Al3 Ga1 P2 Sb2 (space group #115) was studied in PBE, where its reciprocal of the direction-averaged inverse hole effective mass equals 0.197 m_0, its G_Hill equals 36.07 GPa, its Young's modulus E in the Hill approximation equals 90.75 GPa, its elastic stiffness coefficient c11 equals 119.7 GPa and its elastic stiffness coefficient c12 equals 25.33 GPa. In the lab, ZnO (P63mc) shows an electronic permittivity of 3.7 (optical frequencies). Within PBEsol, wurtzite ZnO (space group #186) (remark: doubtful) is found to have a mean electronic dielectric constant ε∞ of 5.713. Within PBEsol, Al2 As1 Sb1 (space group #115) is found to have an elastic stiffness coefficient c13 of 46.39 GPa, an elastic stiffness coefficient c33 of 91.85 GPa, an elastic stiffness coefficient c44 of 42.20 GPa, a Poisson's ratio (Hill) of 0.272, a HV (empirical estimate) of 5.010 GPa and a longitudinal sound speed in the polycrystalline material of 5.145 km s⁻¹. Hf1 O4 W1 (space group #31) ((001)-plane biaxial strain: +2.4%, cell clamped out of plane) was studied in PBE, where its theoretical Eg equals 0.00 eV. Within MACE-MPA-0+D3(BJ) (machine-learned potential), Ga3 In1 Te4 (space group #156) ([1-100] axis strained uniaxially by +2%) is found to have an E_strain of 2.021 meV atom⁻¹ and a uniaxial stress σ (positive in tension) of 1.055 GPa. Within PBEsol, Ge2HfSnO6 (space group P4/mmm) is found to have an electron band mass of 0.28 m_0. Hf1 O9 Pb3 Sn1 Zr1 (space group #6) ([100] axis strained uniaxially by +1%) was studied in PET-OMat-S (machine-learned potential), where its E_strain equals 0.629 meV atom⁻¹ and its uniaxial stress σ (positive in tension) equals 1.364 GPa. Within r2SCAN, Hf1 O6 Pb2 Sn1 (space group #99) is found to have a theoretical Eg of 2.89 eV. Within PBEsol, defect chalcopyrite HgGa2Se4 (space group #82) ((110) biaxial strain, ε = -2%) is found to have a volume of 24.8 Å3/atom. Nb2SeS (space group P-6m2) was studied in PBE, where its volume equals 16.8 Å3/atom. Within PET-MAD-S 1.6 (machine-learned potential), Hf2CN (space group R-3m) (+1% biaxial strain in the (11-20) plane) is found to have a volume of 12.3 Å3/atom. Within HSE06+D3(BJ), CdHgSeTe (space group R3m) (+3% biaxial strain in the (0001) plane, other dimensions held) is found to have a theoretical smallest direct gap of 0.229 eV. Within PBEsol, Ge1 Hf1 O7 Y2 (space group #8) is found to have an electron band mass of 0.48 m_0. Within GFN1-xTB (tight binding), Al2 As1 In1 P2 (space group #44) is found to have a volume of 23.1 Å3/atom. Al1 As1 Ga2 N4 (space group #115) (at 3 GPa) was studied in PBE, where its theoretical Eg equals 0.00 eV. AgTlTe (space group Pnma) was studied in HSE06@PBE, where its theoretical smallest direct gap equals 1.206 eV. In the lab, unstrained Cu (Fm-3m) shows a volume of 11.81 Å³/atom (diffraction). hcp Cu ((11-20) biaxial strain, ε = +1.2%) was studied in ADP (force field), where its volume equals 11.9 Å3/atom. Experiment gives InP (F-43m) a bulk modulus of 72.9 GPa. Within PBE, wurtzite InP (space group P63mc) is found to have a compression modulus of 60 GPa. Experimentally, MnPd2Sb (Fm-3m) has a net moment of 1.1 μB/atom. Heusler MnPd2Sb (space group Fm-3m) was studied in PBE, where its total magnetic moment per atom equals 1.09 μB/atom. Within PBE+U, Cr1 Cs1 F6 Pd1 (space group #74) is found to have a ΔHf of -2.56 eV/atom. I3 Pb1 Tl1 (space group #221) was studied in PET-OMAD-S (machine-learned potential), where its compression modulus equals 20 GPa. Ag1 Cu1 Ni2 (space group #38) was studied in PBE, where its largest local spin magnetic moment μ_spin equals 0.249 μB. Al1 As4 B3 (space group #44) was studied in PBE+D3(BJ) (remark: doubtful), where its DOS near EF (about ±0.2 eV) equals 0.060 states/eV per atom. Cd1 Hg1 S1 Te1 (space group #25) was studied in PBE, where its compression modulus equals 42 GPa. Within GFN1-xTB (tight binding), Ga3 In2 N5 (space group #160) is found to have a lowest Γ-point phonon frequency excluding acoustic modes (imaginary reported as negative) of 48.50 cm⁻¹. As measured, NiMn (Pm-3m) at ambient pressure has a volume of 13.23 Å³/atom (diffraction). B2 NiMn (space group Pm-3m) (at 8 GPa) was studied in r2SCAN, where its volume equals 11.9 Å3/atom. Experimentally, Al2 O5 Si1 (Pnma) has a band gap of 9.1 eV (single crystal, XPS valence edge plus core-level electron energy loss onset). Within r2SCAN, Al2 O5 Si1 (space group #63) is found to have a theoretical Eg of 6.13 eV. As measured, unstrained Li1 N3 Si2 (Cmc21) has a band gap of 6.4 eV (powder). Within LDA, Li1 N3 Si2 (space group #36) (sheared by +2.25% between the [100] and [001] axes) is found to have a theoretical Eg of 4.94 eV. BaCaTiO4 (space group I4mm) was studied in LDA+U (remark: doubtful), where its electron band mass equals 0.63 m_0. Within PBEsol, K2MoCl6 (space group Fm-3m) is found to have a DOS near EF (about ±0.2 eV) of 0.542 states/eV per atom, a spin polarization near the Fermi level of 100 % and a largest local spin magnetic moment μ_spin of 1.560 μB. Within r2SCAN, Ag1 Cl2 K1 (space group #164) is found to have a reciprocal of the direction-averaged inverse hole effective mass of 1.617 m_0. O5 Sn1 W1 (space group #6) ((001) biaxial strain, ε = -1.5%) was studied in SevenNet-0 (machine-learned potential), where its volume equals 13.9 Å3/atom.